Computed values

InGa3Al2N6 in P3m1 by HSE06@PBE => calculated minimum direct energy gap 2.198 eV
GeSiO4 in C2, -1.5% uniaxial strain along [001] by DFT-r2SCAN => calculated minimum direct energy gap 4.952 eV
SnC<sub>3</sub>O<sub>8</sub> in C2 by DFT-r2SCAN => calculated minimum direct energy gap 3.644 eV
YbSnWO<sub>6</sub> in P4mm by DFT-PBEsol (remark: 4f levels left out) => calculated minimum direct energy gap 0.855 eV
Hf3SnS8 in P-3m1, +3% biaxial strain in the (0001) plane, other dimensions held by PBE0@PBE => calculated minimum direct energy gap 3.380 eV
Ti<sub>2</sub>Ni<sub>2</sub>InP in R3m, lattice fixed to that of Ti<sub>2</sub>Ni<sub>2</sub>AlP by HSEsol => calculated minimum direct energy gap 0.418 eV
HfSnO4 in Cmmm, +2% uniaxial strain along [100] by HSE06@PBE => calculated minimum direct energy gap 3.769 eV
shcherbinaite (V<sub>2</sub>O<sub>5</sub>), pressurized to 0.5 GPa by DFT (LDA) (remark: doubtful: it relaxed to a cell whose proportions differ from the given one's by over 8%) => calculated minimum direct energy gap 1.788 eV; vs experiment: V2O5 (Pmmn) at ambient pressure: smallest direct gap = 2.3 eV (powder, diffuse reflectance)
zinc-blende GaAs in F-43m by HSEsol => calculated minimum direct energy gap 0.903 eV; vs experiment: band gap = 1.42 eV (zincblende, 300 K, spectroscopic ellipsometry)
W4S7Se in Pm, -2.4% biaxial strain in the (001) plane, other dimensions held by GFN1-xTB (tight binding) => calculated minimum direct energy gap 1.682 eV
ordered ZrS<sub>1.25</sub>Se<sub>0.75</sub>, 2D form by DFT-HSE06 => calculated minimum direct energy gap 1.474 eV
SiO<sub>2</sub> in P6<sub>2</sub>22, +1.5% (11-20) biaxial strain by DFT-HSE06 => calculated minimum direct energy gap 7.303 eV; vs experiment: unstrained SiO2 (P42/mnm): optical gap = 8.75 eV (single crystal, 290 K, optical absorption threshold)
BaZnOS in Cmcm, -1% uniaxial strain along [100] by DFT-HSE06 => calculated minimum direct energy gap 3.740 eV
RuSi in P213, on the lattice of FeSi by DFT-HSE06 (remark: doubtful: the step to a band edge, which was taken from another method's bands, may not hold here) => calculated minimum direct energy gap 0.417 eV
La2NCl3 in Ibam by HSE06@PBE => calculated minimum direct energy gap 4.697 eV
ilmenite-type ZnTiO<sub>3</sub> in R-3 by GW (G₀W₀@PBE) => calculated minimum direct energy gap 4.837 eV; vs experiment: band gap = 3.06 eV
rutile TiO<sub>2</sub> in P4<sub>2</sub>/mnm by PBE0 => calculated minimum direct energy gap 4.186 eV; vs experiment: smallest direct gap = 3.2 eV (rutile)
CdBe<sub>3</sub>S<sub>4</sub> in P3m1 by WC => calculated minimum direct energy gap 1.966 eV
MgZnO2 in P-4m2 by DFT-PBE => calculated minimum direct energy gap 1.893 eV; vs experiment: MgZnO2 (alloy, P63mc): band gap = 4.5 eV (film)
sphalerite-type CdSe by HSE06@PBE => calculated minimum direct energy gap 1.252 eV; vs experiment: band gap = 1.7 eV (sphalerite, 300 K, direct)
CaH<sub>4</sub>HgO<sub>4</sub>, 2D form by HSE03 => calculated minimum direct energy gap 3.084 eV
In<sub>3</sub>GaTe<sub>2</sub>Se<sub>2</sub> in P3m1, -3.6% (0001) biaxial strain by r²SCAN+rVV10 => calculated minimum direct energy gap 0.582 eV
ordered Mg<sub>0.5</sub>Cd<sub>0.5</sub>S in P3m1, uniaxial strain ∥ [11-20]: +1.5% by BLYP => calculated minimum direct energy gap 1.786 eV
YAl<sub>5</sub>N<sub>6</sub> in P-3m1 by DFT (LDA) (remark: doubtful: the gap is so narrow that the bands may be crossed or inverted) => calculated minimum direct energy gap 1.092 eV